First-principles data

At the DFT (r2SCAN) level, GdSnSbO<sub>6</sub> (P312, No. 149) shows a shear elastic modulus of 71 GPa and an E of 185 GPa.

At the r2SCAN+D4 level, WTe2 (Pmn21) shows a crystal elongation from the Wulff construction of 1.1, a flatness of the Wulff polyhedron of 3.87, a percentage of total facet area from the dominant form in the equilibrium morphology of 65 %, an average surface energy of the equilibrium crystal shape of 0.33 J/m2, an E<sub>f</sub> of a 5 nm nanoparticle of -0.022 eV/atom and a particle sphericity from the Wulff construction of 0.68.

According to r2SCAN+rVV10, K<sub>3</sub>Ge(OH)S<sub>3</sub>·H<sub>2</sub>O(001) surface (P-1, No. 2) has a specific surface energy of 0.30 J/m2.

According to r2SCAN+rVV10, Pb<sub>2</sub>AsTe<sub>4</sub> (C2/m, No. 12) has a bulk elastic modulus of 36 GPa.

At the DFT (r2SCAN) level, a neutral vacancy on the O sublattice in double perovskite Ba<sub>2</sub>YIrO<sub>6</sub> shows a total magnetic moment change ΔM upon vacancy formation of 0.00 μB.

According to DFT (r2SCAN), Cu<sub>3</sub>TeS<sub>3</sub>Cl(11-20) surface (R3m, No. 160) has a specific surface energy of 0.41 J/m2.

According to hybrid DFT (HSE06), TiW<sub>2</sub>O<sub>8</sub> (P2/c, No. 13) has a calculated smallest valence-to-conduction band separation at the same k-point of 3.87 eV, a calculated band gap in the presence of spin-orbit coupling of 3.71 eV, a crystal density of 7.01 g/cm3 and an E<sub>compound</sub> − E<sub>competing</sub> phases of 105 meV/atom.

At the r2SCAN+rVV10 level, K<sub>3</sub>BiTe<sub>3</sub> (P2<sub>1</sub>3, No. 198) shows an average volume per atom of 38.9 Å3/atom. As measured, it has a volume of 39.82 Å³/atom (diffraction).

At the DFT (r2SCAN) level, D023 MnPd<sub>3</sub> shows a crystal elongation from the Wulff construction of 1.01, a flatness of the Wulff polyhedron of 1, an average surface energy of the equilibrium crystal shape of 1.59 J/m2, an E<sub>f</sub> of a 5 nm nanoparticle of -0.175 eV/atom and a particle sphericity from the Wulff construction of 0.93.

According to OFR2, Rh<sub>2</sub>Ge (Pnma, No. 62) has a calculated E<sub>g</sub> of 0.00 eV.

At the hybrid DFT (HSE06) level, MgNb<sub>4</sub>O<sub>10</sub> (P1, No. 1) shows a calculated E<sub>g</sub> of 1.26 eV.

According to DFT (r2SCAN), Cs<sub>2</sub>MgBr<sub>4</sub> (Pnma, No. 62) has a shear elastic modulus of 4 GPa and an E of 12 GPa.